{"formula": "Ta10Ge7", "sg": "P-31m, no. 162", "xc": "r2SCAN+SOC", "density of states within about 0.4 eV of the Fermi level [states/eV per atom]": 0.428}
{"formula": "Fe3Al", "sg": "I4/mmm, no. 139", "case": "(100) surface, 4.0 Å film", "xc": "HSE06", "remark": "doubtful: the run may have ended in a false, metastable or unconverged electronic or spin state", "density of states within about 0.2 eV of the Fermi level [states/eV per atom]": 0.342, "spin polarisation near the Fermi level [%]": -16.00}
{"formula": "AgIn5S4Se4", "sg": "P-42m", "case": "Zn substituting for In (next to 2 S and 2 Se), 1 in 10", "xc": "MACE-MPA-0+D3(BJ) (machine-learned potential)", "substitution energy [eV]": 0.20}
{"formula": "RuRhCo", "sg": "I4mm, no. 107", "case": "(100) surface, 9.2 Å film", "xc": "r2SCAN", "remark": "doubtful: it includes the strain energy of another functional's geometry", "surface energy [J/m²]": 2.54}
{"formula": "TiNbZnSn", "sg": "Pmmm", "case": "neutral Nb vacancy, 32-atom cell", "xc": "r2SCAN+SOC", "density of states within about 0.4 eV of the Fermi level [states/eV per atom]": 0.513}
{"formula": "diamond cubic Sn", "case": "Nb_Sn, 3.12% Nb", "xc": "optB88-vdW", "density of states within about 0.4 eV of the Fermi level [states/eV per atom]": 0.278}
{"formula": "In4GaAs2Sb3", "sg": "Imm2, no. 44", "case": "(100) surface, 4.4 Å film", "xc": "mTASK", "electron affinity [eV]": 3.33}
{"formula": "Pd12Sn3Bi", "sg": "P4/mmm, no. 123", "case": "Pd_i^{0}, 32-atom cell, from the pure elements", "xc": "MACE-MPA-0 (machine-learned potential)", "defect formation energy [eV]": 3.42}
{"formula": "Rb2ThPbS4", "sg": "P2/m, no. 10", "xc": "r2SCAN", "lattice constant a [Å]": 7.444, "lattice constant b [Å]": 4.274, "lattice constant c [Å]": 8.004, "β of the conventional cell [°]": 107.6}
{"formula": "Rh3CuGa4", "sg": "I4/mmm", "xc": "r2SCAN", "lowest optical phonon at the zone centre (negative if imaginary) [cm⁻¹]": 82.74}
{"formula": "Au8Cu3", "sg": "C2/m", "case": "neutral Au vacancy (site 4 of 4), 33-atom cell, Cu-rich", "xc": "SevenNet-0 (machine-learned potential)", "defect formation energy [eV]": 0.30}
{"formula": "CdZn4SeTe4", "sg": "R3m, no. 160", "xc": "PET-OMat-S+D3(BJ) (machine-learned potential)", "volume [Å³ per atom]": 28.3}
{"formula": "ZrO2", "sg": "C2/m, no. 12", "xc": "r2SCAN", "volume [Å³ per atom]": 14.9, "measured": "ZrO2 (P21/c): volume = 11.88 Å³/atom (diffraction)"}
{"formula": "CsH", "sg": "P63/mmc, no. 194", "case": "(10-10) surface, 11.2 Å film", "xc": "LDA", "computed smallest direct gap [eV]": 1.371, "measured": "CsH (Fm-3m): band gap = 4.4 eV (at zero pressure)"}
{"formula": "Ra2ScPtO6", "sg": "Fm-3m, no. 225", "case": "Ni_Pt, 1 in 4", "xc": "r2SCAN", "remark": "doubtful: the cells may be in different spin or electronic states, so their differences needn't come from the stated change", "substitution energy [eV]": 0.73}
{"formula": "CsCaMnCl6", "sg": "C2, no. 5", "case": "I_Cl (site 1 of 3), 1 in 18", "xc": "EV93", "net spin moment of the cell [μB]": 12, "largest spin moment on one atom [μB]": 3.821}